According to WC, BaFe2LaO6 [Fm-3m, cubic] (ε_[111] = -3%, uniaxial) has a magnetization M of 0.66 μ_B/atom.
At the PET-OMAD-S (machine-learned potential) level, K3O12W4 [Im-3m, cubic] (remark: without LO-TO splitting) shows a maximum zone-center phonon frequency (no LO-TO splitting) of 804 cm^-1.
At the PBE level, NbO8RuW2 [Cmmm, orthorhombic] shows a mean atomic volume of 11.3 Å^3/atom.
At the r2SCAN level, AgIn [R-3m, rhombohedral] shows a DOS near E_F (about ±0.2 eV) of 0.362 states/eV per atom.
According to PBEsol, CoNiCu [Cm] (-2% uniaxial strain along [010]) has a mean atomic volume of 10.6 Å^3/atom.
At the PBEsol level, PbZnS2 [R-3m] (remark: doubtful: the gap is so narrow that the bands may be crossed or inverted) shows a calculated minimum direct band gap of 0.997 eV.
At the PBE level, Ba2O9PbSn3 [P4/mmm, tetragonal] (ε_[100] = +3%, uniaxial) shows a calculated E_gap of 0.46 eV.
At the r2SCAN level, AsGa2In2P2Sb [Pm, monoclinic] (ordering with Pm symmetry, 62% of pairs unlike) shows a cell parameter a of 6.817 Å, a b-axis length of 4.163 Å, a lattice parameter c of 7.217 Å, a density of 5.088 g cm⁻³ and an average distance from each atom to its closest neighbor of 2.462 Å.
At the PBEsol level, BiF6HgRb2 [Fm-3m, cubic] shows a mean atomic volume of 21.3 Å^3/atom.
According to r2SCAN, C5WZr4 [R-3m, rhombohedral] has a mean atomic volume of 12.4 Å^3/atom.
At the MACE-MPA-0 (machine-learned potential) level, Mg2SSe [P4/mmm, tetragonal] (ε_[110] = -1.5%, uniaxial) shows a frequency of the lowest Γ-point optical mode (negative values denote imaginary frequencies) of 87.20 cm^-1.
At the revTPSS level, calcite-type BO3Sc [R-3c, rhombohedral] shows a calculated minimum direct band gap of 4.424 eV.
According to r2SCAN, GeNbO4 [I-4m2, tetragonal] (remark: doubtful: it includes the strain energy of another functional's geometry) has a formation energy of -2.06 eV/atom.
At the LAK level, O6RuSr2Ti [I4/m, tetragonal] shows a DOS near E_F (about ±0.2 eV) of 0.216 states/eV per atom, a spin polarization around the Fermi energy of -100 % and a maximum local spin moment of 1.488 μ_B.
According to PBEsol, CoNi7SiGe7 [Cm] has a shortest bond length from Ni to its first coordination sphere of 2.261 Å and a longest center-to-vertex distance in the Ni coordination polyhedron of 2.816 Å.
According to rev-vdW-DF2, MoSe2Te2W [P-6m2, hexagonal] (+2.4% (0001) biaxial strain) has a cell parameter a of 3.500 Å, a lattice parameter c of 13.39 Å, a density of 8.099 g cm⁻³, an average distance from each atom to its closest neighbor of 2.659 Å, a shortest bond length from W to its first coordination sphere of 2.731 Å and a longest center-to-vertex distance in the W coordination polyhedron of 2.731 Å.
At the PBE+U level, NiO8Ta2Zn2 [C2/c, monoclinic] shows a magnetization M of 0.15 μ_B/atom.
According to PBEsol, CaFeNbO6Sr [F-43m, cubic] has a DOS near E_F (about ±0.2 eV) of 0.368 states/eV per atom, a spin polarization around the Fermi energy of -99.98 % and a maximum local spin moment of 0.924 μ_B.
At the GFN1-xTB (tight binding) level, Mo4SSe7 [Pm, monoclinic] (+3% (001) biaxial strain) (remark: doubtful: it relaxed to a cell whose proportions differ from the given one's by over 8%) shows a calculated E_gap of 0.62 eV.
At the CHGNet 0.3.0 (machine-learned potential) level, CaGeO6Ti2 [Fm-3m, cubic] (under 3 GPa pressure) (remark: without LO-TO splitting) shows a maximum zone-center phonon frequency (no LO-TO splitting) of 861 cm^-1.
At the BLYP level, Ga2Ge2Te5 [P-3m1, trigonal] (remark: doubtful: the k-mesh, or the interpolation on it, may be too coarse) shows a DOS near E_F (about ±0.2 eV) of 0.362 states/eV per atom.
At the Stillinger-Weber (force field) level, CdHgTe2 [P-4m2] (+2% biaxial strain in the (100) plane) shows a mean atomic volume of 34.6 Å^3/atom.
According to PBEsol, AsIn2P [Ima2, orthorhombic] has a mean atomic volume of 26.6 Å^3/atom.
At the mBJ level, CdMgO6Sn2 [R3, rhombohedral] shows a m_h* (harmonic average over directions) of 2.529 m0.
At the BLYP+U level, perovskite F3MnRb [Pm-3m, cubic] (-4.5% equibiaxial strain in (001), other strain components zero) shows a magnetization M of 0.00 μ_B/atom.
According to PBEsol+D3, CdMg4SSe4 [Imm2, orthorhombic] has a formation energy of -1.14 eV/atom.
At the PBEsol level, GeO4Si [Cmmm, orthorhombic] (ε_[100] = +1.5%, uniaxial) (remark: without LO-TO splitting) shows a maximum zone-center phonon frequency (no LO-TO splitting) of 859 cm^-1.
According to MACE-MPA-0 (machine-learned potential), ScGaAl2O6 [R3] has a frequency of the lowest Γ-point optical mode (negative values denote imaginary frequencies) of 183.8 cm^-1.
According to PBEsol, Co3Li4MnO8 [R-3m, rhombohedral] (remark: doubtful) has a DOS near E_F (about ±0.4 eV) of 0.294 states/eV per atom.
At the PBEsol level, GeIn2Na2S6 [Cc, monoclinic] (ε_[001] = +1.6%, uniaxial) shows a mean atomic volume of 25.3 Å^3/atom. Experiment gives unstrained GeIn2Na2S6 (Cc) a volume of 25.07 Å³/atom (293 K, diffraction).
At the LDA+SOC level, BLaPt3 [P6/mmm, hexagonal] (+1.6% equibiaxial strain in (0001), other strain components zero) shows a DOS near E_F (about ±0.2 eV) of 0.469 states/eV per atom.
At the GW (G₀W₀@PBE) level, HfZr3O8 [P-4m2] shows a calculated minimum direct band gap of 5.671 eV.